Computed values

Q: What does LDA give for ScIn2Al3N6 in #157 (remark: doubtful)?
A: The direction-averaged hole mass m_h (harmonic mean) is 2.717 m0.

Task: estimate the LDA result for Al4Ge in #166 (remark: doubtful).
Answer: conduction-band effective mass 0.22 m0

Q: What does GGA-PBEsol give for ordered Cd0.5Hg0.5Te in #26?
A: The mean atomic volume is 34.5 Å^3/atom.

Q: What does GGA-PBEsol give for FePtPdNi in #160 (-2% (10-10) biaxial strain)?
A: The mean density of states in a window of roughly ±0.2 eV centred on E_F is 1.026 states/eV per atom, the Fermi-surface average of v_F is 3.372 10⁵ m/s, the spin polarisation near the Fermi level is -42.75 %, the largest on-site spin moment is 2.805 μ_B, the elastic strain energy is 13.13 meV/atom and the direction-averaged in-plane stress σ_ip (positive for tension) is -8.106 GPa.

Task: estimate the LDA result for Ba3P in #193 (P = 2 GPa).
Answer: mean atomic volume 39.5 Å^3/atom

Q: What does PET-OMat-S (machine-learned potential) give for LaNi2Ge2 in #139?
A: The mean atomic volume is 17.5 Å^3/atom.

Task: estimate the SevenNet-0 (machine-learned potential) result for GeSi5 in #10 (P = 2 GPa).
Answer: mean atomic volume 20.4 Å^3/atom

Task: estimate the GGA-PBE result for a sheet of Hf2PtS5Se (-1% uniaxial strain in its plane, at right angles to a shortest lattice vector) (remark: doubtful).
Answer: E_vac − E_VBM 5.96 eV

Task: estimate the GGA-PBEsol result for Cu2CoSnSe4 in #42.
Answer: mean density of states in a window of roughly ±0.4 eV centred on E_F 0.492 states/eV per atom and largest on-site spin moment 1.789 μ_B

Q: What does LAK give for Hf3VCN3 in #38 (shear strain of +3% between the [010] and [001] directions) (remark: doubtful)?
A: The elastic strain energy is 5.418 meV/atom and the τ_shear is 4.990 GPa.

Task: estimate the GGA-PBEsol result for Pt3PdSi2 in Amm2 (+2% biaxial strain in the (010) plane).
Answer: mean atomic volume 14.4 Å^3/atom

Q: What does GGA-PBE give for Mg2Ni in #140 (P = 20 GPa)?
A: The mean atomic volume is 14.0 Å^3/atom.
In the lab, Mg2Ni (P6222) at ambient pressure shows a volume of 17.25 Å³/atom (diffraction).

Q: What does GGA-PBE give for Au3Pd5Sn8 in #6?
A: The mean density of states in a window of roughly ±0.4 eV centred on E_F is 0.386 states/eV per atom.

Task: estimate the GGA-PBEsol result for orthorhombic MgSiN2 in Pna21 (remark: without LO-TO splitting).
Answer: top zone-centre optical mode 946 cm⁻¹
Experiment gives it a highest zone-centre phonon of 1026 cm⁻¹ (wurtzite-derived orthorhombic, powder, Raman).

Q: What does r²SCAN give for BaCuF4 in #36 (+2% strain along [100], no Poisson relaxation)?
A: The mean density of states in a window of roughly ±0.4 eV centred on E_F is 0.319 states/eV per atom.

Task: estimate the MACE-MPA-0 (machine-learned potential) result for CsH2PO3Te in #8.
Answer: arithmetic mean of the Voigt and Reuss shear moduli 9.08 GPa, Young's modulus (Voigt–Reuss–Hill average) 23.44 GPa, VRH Poisson's ratio 0.290, polycrystalline P-wave velocity 2.992 km s⁻¹, aggregate shear-wave velocity V_S 1.626 km s⁻¹ and elastic Debye temperature θ_D 196.9 K

Q: What does GGA-PBEsol give for ordered CuGa0.5Al0.5O2 in #164?
A: The bulk modulus B_0 is 174 GPa.

Q: What does LDA give for CrF2 in #14?
A: The largest on-site spin moment is 3.720 μ_B.
As measured, it has an ordered moment of 4 μB (distorted rutile, for Cr).

Task: estimate the GGA-PBEsol result for alpha-Ge3N4 (-1% (0001) biaxial strain).
Answer: computed minimum direct band gap 2.483 eV

Task: estimate the PBE+D3(BJ) result for BiSb3Se3Te3 in #160 (uniaxial strain ε = -1.6% along [100]) (remark: doubtful: the gap is so narrow that the bands may be inverted).
Answer: conduction-band effective mass 0.10 m0

Q: What does GGA-PBE give for Ag2CuSn in Pmm2 (at 10 GPa)?
A: The mean density of states in a window of roughly ±0.2 eV centred on E_F is 0.248 states/eV per atom.

Task: estimate the GGA-PBEsol result for In2BSbAs2 in #44.
Answer: lattice parameter along the a axis 4.051 Å, lattice constant b 12.10 Å, cell parameter along the c axis 5.941 Å, ρ 5.840 g/cm^3, mean NN distance 2.306 Å and d_min(B–first shell) 2.076 Å

Q: What does rev-vdW-DF2 give for B6N5Sb in #155?
A: The ΔE_f is -0.38 eV atom⁻¹.

Task: estimate the PET-MAD-S 1.6 (machine-learned potential) result for In2AlSb2As in Imm2.
Answer: ΔE_f -0.29 eV atom⁻¹